Computed values

1. RbBaSrO$_6$Br (R3m): G0W0+BSE lowest direct exciton binding energy 1.630 eV
2. ZnAl4As4S (R3m), +1.6% biaxial strain in the (0001) plane: DFT (r2SCAN) calculated direct gap E$_g$,dir 1.876 eV
3. MgPd$_5$Te (P4/mmm): optB86b-vdW average DOS within approximately ±0.2 eV of the Fermi level 0.271 states/eV per atom
4. W$_2$Ta$_3$ (C2/m): SevenNet-0 (machine-learned potential) formation energy from the elements -0.16 eV per atom
5. Be2ZnCdS4 (Pm): hybrid DFT (HSE06) calculated direct gap E$_g$,dir 3.550 eV
6. La$_3$Zn$_2$Ga (P4/mmm): hybrid DFT (HSE06) stiffness matrix element C33 74.13 GPa, stiffness matrix element C44 32.21 GPa, ν$_{VRH}$ 0.274, polycrystalline longitudinal sound velocity 3.616 km s⁻¹, transverse sound velocity v$_t$ of the polycrystalline aggregate 2.018 km s⁻¹, Debye temperature from elastic wave velocities 222.9 K
7. K2AgSb (Cmcm), -0.75% uniaxial strain along [100]: vdW-DF3-opt1 atomic volume 32.4 A^3/atom [lab value: unstrained K2AgSb (C2221): volume 33.97 Å³/atom (diffraction)]
8. SnSi$_5$ (P3m1), -1.5% biaxial strain in the (0001) plane: optB88-vdW atomic volume 22.3 A^3/atom
9. TaNb$_5$Mo$_4$Rh$_2$ (I4/mmm): DFT (PBEsol) polycrystalline longitudinal sound velocity 5.613 km s⁻¹, transverse sound velocity v$_t$ of the polycrystalline aggregate 2.648 km s⁻¹, Debye temperature from elastic wave velocities 351.3 K
10. Na$_2$Ta$_2$SeS$_3$ (P3m1): hybrid DFT (HSE06) calculated direct gap E$_g$,dir 1.611 eV
11. L11 PtCu (R-3m), +3% biaxial strain in the (11-20) plane: DFT (r2SCAN) average DOS within approximately ±0.2 eV of the Fermi level 0.411 states/eV per atom, mean Fermi speed 7.944 10⁵ m/s, strain energy E$_s$ 27.44 meV per atom, average in-plane stress (tensile positive) 10.28 GPa
12. HfTiNS (P$\bar{3}$m1): MACE-MPA-0 (machine-learned potential) lowest optical phonon frequency at Γ (imaginary shown as negative) 70.02 cm-1
13. Fe$_3$NiCo$_2$ (Cmmm): DFT (PBEsol) density 8.681 g/cm3, average nearest-neighbour interatomic distance 2.421 Å, a-axis length 3.812 Å, unit-cell parameter b 11.44 Å, unit cell dimension c 3.018 Å, ⟨d$_{NN}$⟩ (Ni site, 12-fold coordination) 2.516 Å
14. BaMgAu$_2$Ga (I$\bar{4}$m2): MS-PBEl atomic volume 24.1 A^3/atom
15. K$_2$AgRhH$_6$ (P$\bar{3}$m1), on the lattice of Rb2AgRhH6: WC lowest optical phonon frequency at Γ (imaginary shown as negative) -33.82 cm-1
16. BeHgS$_2$ (I$\bar{4}$2d): DFT (PBEsol) formation energy from the elements -0.63 eV per atom